DFT results

GeSi₂O₆ in C222, orthorhombic
functional: revPBE
remark: doubtful
hole effective mass mh* harmonically averaged over directions: 3.177 m_0

BaPbZr2O6 in Pmm2, -1.5% biaxial strain in the (001) plane
functional: vdW-DF
remark: doubtful
hole effective mass mh* harmonically averaged over directions: 1.676 m_0

CdPb2SeTe2 in P3m1
functional: DFT-PBE
hole effective mass mh* harmonically averaged over directions: 0.573 m_0

ZrTi3O8 in Cmmm
functional: DFT-PBE
hole effective mass mh* harmonically averaged over directions: 2.761 m_0

CaAg₂GeO₄ in I4̄2m, tetragonal, +2.4% uniaxial strain along [100], other dimensions held
functional: DFT (LDA)
remark: doubtful
hole effective mass mh* harmonically averaged over directions: 0.798 m_0

In₃AlN₄ in Pm, monoclinic
functional: DFT-r2SCAN
hole effective mass mh* harmonically averaged over directions: 0.278 m_0
arithmetic mean of the Voigt and Reuss shear moduli: 68.57 GPa
VRH Young's modulus: 179.2 GPa
Voigt-Reuss-Hill Poisson ratio ν_VRH: 0.306
Vickers hardness HV from an empirical formula: 10.35 GPa

kesterite MgCu₂SnS₄
functional: DFT-PBEsol
hole effective mass mh* harmonically averaged over directions: 0.256 m_0

GaAlP₂ in R3m, rhombohedral, at 6 GPa
functional: revPBE+D3(BJ)
hole effective mass mh* harmonically averaged over directions: 0.291 m_0

bismuth tantalate in Cmmm, orthorhombic
functional: DFT-r2SCAN
hole effective mass mh* harmonically averaged over directions: 0.408 m_0

ScGaAl₆N₈ in C2/m, monoclinic, +1.5% biaxial strain in the (100) plane, other dimensions held
functional: DFT-PBEsol
hole effective mass mh* harmonically averaged over directions: 0.514 m_0
energy relative to the unstrained structure: 6.576 meV atom⁻¹
average in-plane normal stress (+ tensile, − compressive): 7.842 GPa

BeCd₂ZnSe₄ in Pm, monoclinic
functional: DFT-PBEsol
hole effective mass mh* harmonically averaged over directions: 0.266 m_0

gamma-tungsten(VI) oxide, +3.6% shear strain between [010] and [100]
functional: DFT-PBEsol
remark: doubtful: the cells may differ in a second way, such as a distortion that only some of them made, so their differences needn't come from the stated change
hole effective mass mh* harmonically averaged over directions: 1.787 m_0
energy relative to the unstrained structure: 4.702 meV atom⁻¹
shear stress τ: 2.083 GPa

CdZnSSe in Pmm2, orthorhombic, -1.6% biaxial strain in the (001) plane
functional: GLLB-SC
hole effective mass mh* harmonically averaged over directions: 0.322 m_0

lutetium niobate in I4₁/amd, tetragonal
functional: r²SCAN+rVV10
hole effective mass mh* harmonically averaged over directions: 1.387 m_0

HfPtS2Se2, sheet
functional: DFT-PBEsol
hole effective mass mh* harmonically averaged over directions: 0.303 m_0

In₂GaAl₂N₅ in Cm, monoclinic
functional: DFT-PBE
remark: doubtful
hole effective mass mh* harmonically averaged over directions: 0.382 m_0

silica in Cc, monoclinic, -1.2% uniaxial strain along [010]
functional: rev-vdW-DF2
remark: doubtful
hole effective mass mh* harmonically averaged over directions: 2.604 m_0

Li₂TaSbO₆ in R3, rhombohedral
functional: DFT-PBEsol
hole effective mass mh* harmonically averaged over directions: 2.101 m_0
arithmetic mean of the Voigt and Reuss shear moduli: 104.8 GPa
VRH Young's modulus: 252.7 GPa
elastic stiffness c11: 260.8 GPa
elastic stiffness c12: 49.06 GPa

cesium lead bromide in Pm3̄m, cubic, on the lattice of CsHgBr3
functional: DFT-PBEsol
hole effective mass mh* harmonically averaged over directions: 0.043 m_0
experiment: unstrained CsPbBr3 (Pnma): hole mass 0.24 m_e (single crystal, angle-resolved photoelectron spectroscopy)

In₂Ga₄ScAlSe₁₂ in P1, triclinic
functional: DFT-PBEsol
hole effective mass mh* harmonically averaged over directions: 0.786 m_0

SiGe in P3m1, trigonal
functional: GFN1-xTB (tight binding)
remark: doubtful: the gap is so narrow that the bands may be inverted
hole effective mass mh* harmonically averaged over directions: 0.188 m_0

Cd4ZnSe5 in Imm2
functional: DFT-PBE
hole effective mass mh* harmonically averaged over directions: 0.159 m_0
arithmetic mean of the Voigt and Reuss shear moduli: 16.81 GPa
VRH Young's modulus: 45.02 GPa

KLiTa2O6 in R3
functional: DFT-PBEsol
remark: doubtful
hole effective mass mh* harmonically averaged over directions: 1.941 m_0

LuGa₂AlO₆ in R3, rhombohedral
functional: DFT-PBE
hole effective mass mh* harmonically averaged over directions: 1.955 m_0

ZrPtS₄ in P2/m, monoclinic, -1.5% biaxial strain in the (100) plane
functional: DFT (LDA)
hole effective mass mh* harmonically averaged over directions: 0.467 m_0
energy relative to the unstrained structure: 4.170 meV atom⁻¹
average in-plane normal stress (+ tensile, − compressive): -2.429 GPa

LuAP in C2/m, monoclinic, at 2 GPa
functional: DFT-PBE
remark: doubtful
hole effective mass mh* harmonically averaged over directions: 1.226 m_0

barium orthostannate in Pnma, orthorhombic
functional: DFT-PBEsol
hole effective mass mh* harmonically averaged over directions: 1.319 m_0

MoSSe in Cm, monoclinic
functional: PBE+D3(BJ)
hole effective mass mh* harmonically averaged over directions: 0.815 m_0

LaYAl₂O₆ in Imm2, orthorhombic
functional: DFT-PBEsol
remark: doubtful
hole effective mass mh* harmonically averaged over directions: 0.999 m_0

FeAsI in Pmn2₁, orthorhombic
functional: DFT-PBEsol
remark: doubtful: the gap is so narrow that the bands may be inverted
hole effective mass mh* harmonically averaged over directions: 0.673 m_0

Sr₂ZrSnO₆ in I4/m, tetragonal
functional: vdW-DF
remark: doubtful
hole effective mass mh* harmonically averaged over directions: 2.507 m_0

Ga3Al3PAs5 in P3m1
functional: PBE+D3
hole effective mass mh* harmonically averaged over directions: 0.184 m_0